Calculated properties

body-centered tetragonal C was studied in PBEsol, where its bulk modulus equals 417 GPa. In the lab, C (diamond, Fd-3m) shows a bulk modulus of 443 GPa.
orthorhombic PdNiS2 in No. 25 (on the lattice of PdPtS2) was studied in PBEsol, where its theoretical band gap equals 0.00 eV.
orthorhombic CrAs (-2.4% biaxial strain in the (100) plane, other dimensions held) was studied in PBE, where its density of states within about 0.2 eV of the Fermi level equals 0.576 states/eV per atom, its spin polarisation near the Fermi level equals -3.82 % and its largest spin moment on one atom equals 2.208 μB. When unstrained CrAs (MnP type, Pnma) is measured, the ordered moment is 1.67 μB (for Cr, double helix).
tetragonal VTaC2 in No. 141 (-1% uniaxial strain along [100]) was studied in PET-OMat-S (machine-learned potential), where its energy relative to the unstrained cell equals 1.774 meV/atom and its uniaxial stress, positive in tension equals -5.648 GPa.
Within PET-MAD-S 1.6 (machine-learned potential), hexagonal Sr2TlAsI2 in No. 187 is found to have a formation energy of -1.39 eV per atom.
Within PBEsol, monoclinic Pb2LaTaO6 in No. 12 (on the lattice of Ba2LaTaO6) is found to have a mean distance to the nearest neighbour of 2.162 Å and a mean distance from the Pb site to its 5 nearest neighbours of 2.608 Å.
rhombohedral In2PBi in No. 160 was studied in PBE, where its volume equals 32.9 Å³ per atom.
cubic Cu2O in No. 224 (+0.8% biaxial strain in the (001) plane) was studied in RPBE, where its energy relative to the unstrained cell equals 0.194 meV/atom and its mean in-plane stress, positive in tension equals 0.294 GPa.